formula	space group	lab value	functional	remark	maximum zone-center phonon frequency (no LO-TO splitting) [1/cm]
lithium gadolinium tetraphosphate (LiGdP4O12)	C2/c	-	r²SCAN	without LO-TO splitting	1319
CsNaGeF6	Pbcm	-	r²SCAN	without LO-TO splitting	623
Sr2P2Se6	R-3	-	r2SCAN+rVV10	has imaginary modes; without LO-TO splitting	497
Ba2GaNbO6	Fm-3m	-	r²SCAN	without LO-TO splitting	769
RbIO4	I41/a	highest zone-centre phonon = 853.3 cm⁻¹ (powder, 293 K, Raman)	r²SCAN	without LO-TO splitting	859
BiSb3Te6	P21/m	-	r2SCAN+rVV10	without LO-TO splitting	170
Ga2Ti7O6	C2/m	-	r²SCAN	without LO-TO splitting	690
Fe3AlC	R-3m	-	r²SCAN	without LO-TO splitting	703